With r²SCANh, we obtain for crednerite MnCuO2 a volume of 11 Å³ per atom. In experiments on it, the volume is 11.38 Å³/atom (diffraction).
Calculations on ZnCd4S5 (R3m) with r²SCAN+rVV10 yield a volume of 24 Å³ per atom.
With r2SCAN, we obtain for Tl2Pd (I4/mcm) a volume of 23 Å³ per atom. In experiments on it, the volume is 21.58 Å³/atom (diffraction).
Calculations on Ru48CoW15 (Fmm2) with r2SCAN yield a volume of 14 Å³ per atom.
Calculations on MoSi2-type Al2Fe (without spin polarization) with r2SCAN yield a volume of 12 Å³ per atom.
With r2SCAN, we obtain for RuSrF6 (P-1) a volume of 13 Å³ per atom.
With r²SCAN+rVV10, we obtain for Y2AsTe (R-3m) a volume of 27 Å³ per atom.
Calculations on CsAuI2Cl (I4/mmm) with r²SCAN+rVV10 yield a volume of 37 Å³ per atom.
Calculations on wurtzite cadmium selenide (P63mc) with r²SCAN+rVV10 yield a volume of 28 Å³ per atom. In experiments on it, the volume is 28.05 Å³/atom (diffraction).
Calculations on NbTa3Li4O12 (R3) with r²SCAN+rVV10 yield a volume of 10 Å³ per atom.
With r2SCAN, we obtain for Sc3OsC4 (Immm) a volume of 12 Å³ per atom. Measurements on it find a volume of 11.51 Å³/atom (293 K, diffraction).
Calculations on W2MnYO8 (P2/c) with r²SCANh yield a volume of 12 Å³ per atom.
Calculations on GeSi3O8 (P3221) with r2SCAN yield a volume of 13 Å³ per atom.
With r²SCAN+rVV10, we obtain for IrCo2 (Cmcm) a volume of 12 Å³ per atom.
Calculations on ZnCd3S4 (P-43m) with r²SCAN+rVV10 yield a volume of 23 Å³ per atom.
With r2SCAN, we obtain for AuCu2 (Cmcm) a volume of 14 Å³ per atom.
With r2SCAN, we obtain for Ta7InO19 (P-6c2) a volume of 12 Å³ per atom.
With r²SCAN+rVV10, we obtain for V5Te4 (C2/m) a volume of 22 Å³ per atom.
Calculations on WZnMg2O6 (R3) with r2SCAN yield a volume of 11 Å³ per atom.
With r2SCAN, we obtain for Al4Ca (I4/mmm) a volume of 21 Å³ per atom.
Calculations on K2In2B2P4O16(OH)2 (P-1) with r2SCAN yield a volume of 12 Å³ per atom.
Calculations on ZnPr2BaO5 (I4/mcm) with HSE06 yield a volume of 15 Å³ per atom.
With r2SCAN, we obtain for ErAsTe (Pnma) a volume of 25 Å³ per atom. When it is measured, the volume is 24.27 Å³/atom (153 K, diffraction).
Calculations on Sc3YO6 (Ia-3) with SCAN yield a volume of 13 Å³ per atom.
Calculations on Ac5Pd2O12 (C2/m) with r2SCAN yield a volume of 17 Å³ per atom.
Calculations on B2C18O4F12 (C2/c) with r2SCAN yield a volume of 13 Å³ per atom. Measurements on B2C18O4F12 (P21/c) find a volume of 11.63 Å³/atom (291 K, diffraction).
With r²SCAN+rVV10, we obtain for α-SnO (P4/nmm) a volume of 17 Å³ per atom. In the lab, it shows a volume of 18.13 Å³/atom (296 K, diffraction).
With r2SCAN, we obtain for IrSr2NaO6 (P21/c) a volume of 13 Å³ per atom.
With PBE0, we obtain for Ba7YbO16 (Cm) a volume of 16 Å³ per atom.
Calculations on SrTe3O8 (P42/m) with HSE06+D3 yield a volume of 13 Å³ per atom. As measured, it has a volume of 13.15 Å³/atom (295 K, diffraction).
Calculations on Cu3InO6 (R-3) with r2SCAN yield a volume of 11 Å³ per atom.
With HSE06, we obtain for BeZnSe2 (I-42d) a volume of 20 Å³ per atom.